B2 NiTi (Pm-3m) by r2SCAN -> cell volume per atom 13.3 Å³ per atom [lab value: NiTi (P21/m): volume 13.73 Å³/atom (diffraction)]
Sc2BiSbSe6 (Cm) by PET-OMat-S+D3(BJ) (machine-learned potential) -> cell volume per atom 25.2 Å³ per atom
Mg4La4Al3CdIn4 (P-43m) by r2SCAN -> cell volume per atom 25.4 Å³ per atom
In5GaP4Sb2 (No. 8), ε_biax = -1.6% in the (001) plane by PET-OMat-S (machine-learned potential) -> cell volume per atom 28.0 Å³ per atom
Sc2PdZn (No. 225) by PET-MAD-S 1.6 (machine-learned potential) -> cell volume per atom 18.1 Å³ per atom
Y5NiSe4 (No. 87), ε_biax = +0.8% in the (001) plane by r2SCAN+rVV10 -> cell volume per atom 23.9 Å³ per atom
ordered CuS0.5Te0.5 (No. 122) by HSE06 -> cell volume per atom 21.0 Å³ per atom
TaTiSi4 (No. 13), ε_biax = -0.75% in the (100) plane by PBEsol -> cell volume per atom 13.9 Å³ per atom
HfIrNiSi2 (No. 66) by LDA -> cell volume per atom 13.9 Å³ per atom
ordered Al0.5In0.5TaO4 (No. 8) by PET-OMat-S (machine-learned potential) -> cell volume per atom 13.4 Å³ per atom
Nb2CoCu (I4/mmm), -3% uniaxial strain along [110] by HSE06 -> cell volume per atom 14.2 Å³ per atom
TaP (No. 109), ε_biax = -3% in the (100) plane by LDA -> cell volume per atom 14.7 Å³ per atom
Y2Ru3Cu (No. 166), ε_biax = +2.4% in the (0001) plane by PET-MAD-S 1.6 (machine-learned potential) -> cell volume per atom 17.9 Å³ per atom
Lu3ScGe4 (No. 8), ε_biax = -1% in the (010) plane by PBEsol -> cell volume per atom 19.7 Å³ per atom
Ca3ScNSb2 (No. 71) by MACE-MPA-0 (machine-learned potential) -> cell volume per atom 24.5 Å³ per atom
SrRu2Ge2 (No. 139) by PBEsol -> cell volume per atom 18.7 Å³ per atom
ordered Pb2CdTe2.5Se0.5 (No. 12), ε_biax = -1% in the (001) plane by HSE06 -> cell volume per atom 31.3 Å³ per atom
BeAg2GeTe3S (P1) by MACE-MPA-0 (machine-learned potential) -> cell volume per atom 26.8 Å³ per atom
CdGa4Sb4Se (No. 160), ε_biax = -1.6% in the (0001) plane by r2SCAN -> cell volume per atom 28.2 Å³ per atom
CrCo2PdN (No. 123) by SevenNet-l3i5 (machine-learned potential) -> cell volume per atom 11.0 Å³ per atom
W4Ni (No. 87), ε_biax = -1% in the (001) plane by MEAM (force field) (remark: doubtful: it relaxed to a cell whose proportions differ from the given one's by over 8%) -> cell volume per atom 14.6 Å³ per atom
MoRh6Ga (No. 123), uniaxially strained by +2.4% along [100] by HSE06 -> cell volume per atom 13.8 Å³ per atom
Sr2HfPtO6 (No. 12), pressure: 10 GPa by PBEsol -> cell volume per atom 12.2 Å³ per atom
Sc2PSe (No. 59), ε_biax = +1.5% in the (001) plane by HSE12 -> cell volume per atom 19.8 Å³ per atom